Calculated properties

Formula	Space group	Theory	Remark	Volume per atom [A^3/atom]	observed
In2Pt3CuCe4	Amm2	r2SCAN	-	22.8	-
TlHCl2	P21/m	r2SCAN+rVV10	-	24.7	-
MgPt4Pd4	I4/mmm	vdW-DF2	-	17.0	-
TiNbAl4	Pm	PBEsol	-	15.7	-
Ti2Zr2Ca3BaO12	R3m	SevenNet-l3i5 (machine-learned potential)	-	13.6	-
Fe2CsSb2	I4/mmm	r2SCAN	doubtful: the cells may differ in a second way, such as a distortion that only some of them made, so their differences needn't come from the stated change	25.5	volume = 24.62 Å³/atom (diffraction)
Ti5C2N3	Immm	GFN1-xTB (tight binding)	-	9.5	-
Ga3AlInIrNd	Fmmm	PBEsol	not the ground state	19.0	-
Ti5SeS3	Cm	r2SCAN	-	16.9	-
Sn2GeZnO4	Pm	SCAN+rVV10	-	16.8	-
Ag5LiY4La2	I4/mmm	r2SCAN	-	25.2	-
SnSi3O8	P3m1	MS2	-	19.3	-